Calculated properties

[PET-OMAD-S (machine-learned potential)] Rb4HCl2Br (P2/m), -0.5% uniaxial strain along [100] (remark: without LO-TO splitting): maximum zone-center phonon frequency (no LO-TO splitting) = 457 cm-1
[LDA] WMnRuAl (F-43m) (remark: without LO-TO splitting): maximum zone-center phonon frequency (no LO-TO splitting) = 342 cm-1
[SevenNet-l3i5 (machine-learned potential)] NiGaSn (F-43m) (remark: without LO-TO splitting): maximum zone-center phonon frequency (no LO-TO splitting) = 173 cm-1
[MACE-MPA-0 (machine-learned potential)] Sr2Mn3As2O2 (I-4m2), on the lattice of Ba2Mn3As2O2 (remark: without LO-TO splitting): maximum zone-center phonon frequency (no LO-TO splitting) = 357 cm-1
[PBEsol+SOC] NbIr (P4/mmm) (remark: without LO-TO splitting): maximum zone-center phonon frequency (no LO-TO splitting) = 209 cm-1
[PET-OMat-S (machine-learned potential)] TlFeB2O6 (R-3), keeping the InFeB2O6 lattice (remark: without LO-TO splitting): maximum zone-center phonon frequency (no LO-TO splitting) = 1221 cm-1
[PET-OMat-S (machine-learned potential)] NbPdGa (P-6m2) (remark: without LO-TO splitting): maximum zone-center phonon frequency (no LO-TO splitting) = 233 cm-1
[PBEsol] TiFeB2 (Amm2) (remark: without LO-TO splitting): maximum zone-center phonon frequency (no LO-TO splitting) = 835 cm-1
[PET-MAD-S 1.6 (machine-learned potential)] Zn2C (P6_3/mmc), keeping the Al2C lattice (remark: without LO-TO splitting): maximum zone-center phonon frequency (no LO-TO splitting) = 443 cm-1
[GFN1-xTB (tight binding)] 2H-WSe2 (P63/mmc), +1.5% biaxial strain in the (0001) plane (remark: without LO-TO splitting): maximum zone-center phonon frequency (no LO-TO splitting) = 305 cm-1 [expt.: unstrained WSe2 (P63/mmc): highest zone-centre phonon = 310 cm⁻¹ (resonant Raman scattering)]
[HSE06] In2AlP2Sb (P3m1), keeping the In2GaP2Sb lattice (remark: without LO-TO splitting): maximum zone-center phonon frequency (no LO-TO splitting) = 358 cm-1
[PET-OMat-S (machine-learned potential)] Hf2CuIn (P4/mmm) (remark: without LO-TO splitting): maximum zone-center phonon frequency (no LO-TO splitting) = 156 cm-1
[MACE-MPA-0 (machine-learned potential)] Y2Ir2Cu (Immm), -4.5% uniaxial deformation along [010] (remark: without LO-TO splitting): maximum zone-center phonon frequency (no LO-TO splitting) = 196 cm-1
[PET-OMAD-S (machine-learned potential)] Ge3TiO8 (P2/m) (remark: without LO-TO splitting): maximum zone-center phonon frequency (no LO-TO splitting) = 802 cm-1
[PBEsol] Zn2Cd3SSe4 (Imm2) (remark: without LO-TO splitting): maximum zone-center phonon frequency (no LO-TO splitting) = 285 cm-1
[SevenNet-l3i5+D3(BJ) (machine-learned potential)] Hg3GeO4 (P1) (remark: without LO-TO splitting): maximum zone-center phonon frequency (no LO-TO splitting) = 740 cm-1
[HSE06] Na2SrGeBr6 (R3) (remark: without LO-TO splitting): maximum zone-center phonon frequency (no LO-TO splitting) = 164 cm-1
[PBEsol] Mg2Cd4S3Se3 (P2/m) (remark: without LO-TO splitting): maximum zone-center phonon frequency (no LO-TO splitting) = 287 cm-1
[r2SCAN] Sn2SiGe5 (Cm), +1% equibiaxial strain in (001) (remark: without LO-TO splitting): maximum zone-center phonon frequency (no LO-TO splitting) = 370 cm-1
[PBEsol] BaMgZn2Al2 (P-3m1) (remark: without LO-TO splitting): maximum zone-center phonon frequency (no LO-TO splitting) = 276 cm-1
[MACE-MPA-0 (machine-learned potential)] ScCoFeGe2 (I-4m2), -1.5% biaxial strain in the (001) plane (remark: without LO-TO splitting): maximum zone-center phonon frequency (no LO-TO splitting) = 266 cm-1
[SevenNet-l3i5+D3(BJ) (machine-learned potential)] ZnCdAl2Cl8 (P1) (remark: without LO-TO splitting): maximum zone-center phonon frequency (no LO-TO splitting) = 511 cm-1
[r2SCAN] LiAlS2 (lithium aluminum disulfide) (R-3m) (remark: without LO-TO splitting): maximum zone-center phonon frequency (no LO-TO splitting) = 607 cm-1
[MACE-MPA-0 (machine-learned potential)] ZrNiCuSi2 (I-4m2) (remark: without LO-TO splitting): maximum zone-center phonon frequency (no LO-TO splitting) = 459 cm-1